TiCo (Pm-3m), Fe substituting for Co, 1 in 16 by DFT (PBEsol) -> unit-cell parameter a 2.940 Å, average distance from the impurity site to the 8 nearest atoms 2.534 Å, relative change in volume per atom -0.052 %
YSc2In3N6 (yttrium scandium indium nitride) (Cm, No. 8) by r2SCAN meta-GGA -> unit-cell parameter a 17.07 Å, b-axis lattice constant 3.299 Å, lattice parameter c 5.686 Å, β (conventional cell) 108.9 degrees
CaHgBr2 (calcium mercury bromide) (R-3m, No. 166) by DFT (PBEsol) -> unit-cell parameter a 4.150 Å, lattice parameter c 28.12 Å, density 4.756 g cm⁻³, average nearest-neighbor distance 3.133 Å, shortest interatomic distance d_min 2.869 Å
Li3SbS3 (R-3), Si substituting for Sb, 1 in 4 by r2SCAN meta-GGA -> unit-cell parameter a 7.091 Å, lattice parameter c 20.23 Å, average distance from the impurity site to the 3 nearest atoms 2.151 Å, relative change in volume per atom 0.395 %
SrPtO3 (strontium platinum oxide) (Cmcm, No. 63) by r2SCAN meta-GGA -> unit-cell parameter a 3.205 Å, b-axis lattice constant 10.28 Å, lattice parameter c 7.559 Å, density 8.818 g cm⁻³, average nearest-neighbor distance 2.124 Å, shortest interatomic distance d_min 2.032 Å
WTi3Mo2C6 (C2/m) by r2SCAN meta-GGA -> unit-cell parameter a 10.23 Å, b-axis lattice constant 3.055 Å, lattice parameter c 8.666 Å, density 8.040 g cm⁻³, average nearest-neighbor distance 2.150 Å, β (conventional cell) 115.6 degrees
Y3ScO6 (yttrium scandium oxide) (R-3, No. 148), Ir-for-Sc substitution (Ir_Sc) (site 1 of 2), 1 in 4 by r2SCAN meta-GGA -> unit-cell parameter a 9.489 Å, lattice parameter c 10.77 Å, average distance from the impurity site to the 6 nearest atoms 2.084 Å, relative change in volume per atom -0.722 %
Hf2N (P-3m1) by r2SCAN meta-GGA -> unit-cell parameter a 3.226 Å, lattice parameter c 5.161 Å, density 13.24 g cm⁻³, average nearest-neighbor distance 2.259 Å, average nearest-neighbor distance around Hf (CN = 3) 2.259 Å
Cd2Zn2S3Te (R3m), Cl substituting for Te, 1 in 4 by r2SCAN meta-GGA -> unit-cell parameter a 3.956 Å, lattice parameter c 41.85 Å, average distance from the impurity site to the 4 nearest atoms 2.842 Å, relative change in volume per atom -3.489 %
Ta-Sn compound TaSn2 (I4/mcm, No. 140), Ga-for-Sn substitution (Ga_Sn), 1 in 16 by r2SCAN meta-GGA -> unit-cell parameter a 6.946 Å, lattice parameter c 5.566 Å, average distance from the impurity site to the 15 nearest atoms 3.366 Å, relative change in volume per atom 0.425 %
TiMo2S5Se, Br-for-S substitution (Br_S) (site 1 of 5) in a sheet, 1 in 15 by r2SCAN meta-GGA -> unit-cell parameter a 3.254 Å, b-axis lattice constant 17.07 Å, thickness excluding van der Waals radii 3.371 Å, average distance from the impurity site to the 3 nearest atoms 2.599 Å, per-atom area change ΔA/A0 0.584 %
Nb-Ru-In compound Nb6RuIn (Pm-3, No. 200), Cu-for-Ru substitution (Cu_Ru), 1 in 4 by r2SCAN meta-GGA -> unit-cell parameter a 5.216 Å, average distance from the impurity site to the 12 nearest atoms 2.901 Å, relative change in volume per atom -0.109 %
MnAl6 (Cmcm), Re substituting for Mn, 1 in 4 by r2SCAN meta-GGA -> unit-cell parameter a 7.507 Å, b-axis lattice constant 6.451 Å, lattice parameter c 8.800 Å, average distance from the impurity site to the 10 nearest atoms 2.595 Å, relative change in volume per atom 1.861 %
In3Ga3AlP7 (indium gallium aluminum phosphide) (R3m, No. 160), Zn-for-In substitution (Zn_In) (site 3 of 3), 1 in 9 by r2SCAN meta-GGA -> unit-cell parameter a 3.970 Å, lattice parameter c 68.49 Å, average distance from the impurity site to the 4 nearest atoms 2.351 Å, relative change in volume per atom -1.428 %
BaLa2MnS5 (barium lanthanum manganese sulfide) (I4/mcm, No. 140), Zr-for-La substitution (Zr_La), 1 in 8 by DFT (PBEsol) (remark: not the ground state) -> unit-cell parameter a 7.815 Å, lattice parameter c 13.40 Å, average distance from the impurity site to the 8 nearest atoms 2.784 Å, relative change in volume per atom -2.511 %
Sr-Ca-Ag compound SrCaAg (I4mm, No. 107) by r2SCAN meta-GGA -> unit-cell parameter a 3.845 Å, lattice parameter c 13.83 Å, density 3.826 g cm⁻³, average nearest-neighbor distance 3.256 Å, shortest interatomic distance d_min 3.195 Å
PdPtNi2Ge2 (palladium platinum nickel germanide) (P4mm, No. 99), Si-for-Ge substitution (Si_Ge) (next to 4 Ni, 1 Pd and 4 Pt), 1 in 8 by r2SCAN meta-GGA -> unit-cell parameter a 3.614 Å, lattice parameter c 6.162 Å, average distance from the impurity site to the 9 nearest atoms 2.443 Å, relative change in volume per atom -0.864 %
Co-Ni-Ga compound CoNi2Ga3 (P4/mmm, No. 123), Mn-for-Co substitution (Mn_Co), 1 in 4 by r2SCAN meta-GGA -> unit-cell parameter a 2.922 Å, lattice parameter c 8.486 Å, average distance from the impurity site to the 8 nearest atoms 2.573 Å, relative change in volume per atom 2.444 %
Ti2CN (P-1, No. 2), Si-for-C substitution (Si_C) (site 1 of 2), 1 in 6 by r2SCAN meta-GGA -> unit-cell parameter a 3.071 Å, b-axis lattice constant 5.330 Å, lattice parameter c 8.124 Å, average distance from the impurity site to the 6 nearest atoms 2.315 Å, relative change in volume per atom 4.844 %
β-NaFeO2-type magnesium silicon nitride, Se-for-N substitution (Se_N) (site 2 of 2), 3.12% Se by HSE06 hybrid DFT -> unit-cell parameter a 5.334 Å, b-axis lattice constant 6.491 Å, lattice parameter c 5.024 Å, relative change in volume per atom 2.856 %
W-Mo-Cu-Al compound WMo3Cu2Al10 (Cmmm, No. 65) by r2SCAN meta-GGA -> unit-cell parameter a 7.512 Å, b-axis lattice constant 16.44 Å, lattice parameter c 3.755 Å
MgZnSSe (Pm, No. 6) by r2SCAN meta-GGA -> unit-cell parameter a 6.951 Å, b-axis lattice constant 3.998 Å, lattice parameter c 13.07 Å
AsOF (P21/c), P substituting for O, 12.5% P by r²SCAN+D3(BJ) (remark: doubtful) -> unit-cell parameter a 5.164 Å, lattice parameter c 9.199 Å
RuSn2 (I4/mcm), Mn substituting for Sn, 1 in 16 by r2SCAN meta-GGA -> unit-cell parameter a 6.358 Å, lattice parameter c 5.768 Å, average distance from the impurity site to the 15 nearest atoms 3.203 Å, relative change in volume per atom -0.768 %
KAgF6 (R-3m), Au substituting for Ag, 1 in 4 by r2SCAN meta-GGA -> unit-cell parameter a 7.548 Å, lattice parameter c 7.159 Å, average distance from the impurity site to the 6 nearest atoms 1.919 Å, relative change in volume per atom 0.503 %
GaAl6P3As4 (P-1, No. 2) by r2SCAN meta-GGA -> unit-cell parameter a 3.647 Å, b-axis lattice constant 6.346 Å, lattice parameter c 11.05 Å
LiBa2ReN4 (lithium barium rhenium nitride) (P21/m, No. 11), W-for-Re substitution (W_Re), 1 in 4 by HSE06 hybrid DFT -> unit-cell parameter a 6.532 Å, b-axis lattice constant 6.005 Å, lattice parameter c 7.537 Å, average distance from the impurity site to the 4 nearest atoms 1.863 Å, relative change in volume per atom 0.827 %
YFePdSi2 (yttrium iron palladium silicide) (I-4m2, No. 119) by r2SCAN meta-GGA -> unit-cell parameter a 3.981 Å, lattice parameter c 9.925 Å
Ta-Ni-Zn compound TaNi9Zn2 (P4/mmm, No. 123), Ga-for-Zn substitution (Ga_Zn), 1 in 8 by DFT (PBEsol) -> unit-cell parameter a 3.571 Å, lattice parameter c 10.57 Å, average distance from the impurity site to the 12 nearest atoms 2.503 Å, relative change in volume per atom 0.066 %
Ca2CoTeO6 (P21/c, No. 14) by HSE06 hybrid DFT -> unit-cell parameter a 5.448 Å, b-axis lattice constant 5.606 Å, lattice parameter c 9.417 Å; vs observed: a = 5.457 Å (295 K, X-ray and neutron powder diffraction, on the paper's own axes)
MgCd4Zn3S8 (magnesium cadmium zinc sulfide) (Cm, No. 8) by r2SCAN meta-GGA -> unit-cell parameter a 27.19 Å, b-axis lattice constant 3.994 Å, lattice parameter c 6.934 Å, β (conventional cell) 104.7 degrees
K2Au2ZrS4 (potassium gold zirconium sulfide) (C222, No. 21) by DFT (PBEsol) -> unit-cell parameter a 5.903 Å, b-axis lattice constant 12.85 Å, lattice parameter c 5.894 Å, density 5.138 g cm⁻³, average nearest-neighbor distance 2.662 Å, average nearest-neighbor distance around Au (CN = 4) 2.528 Å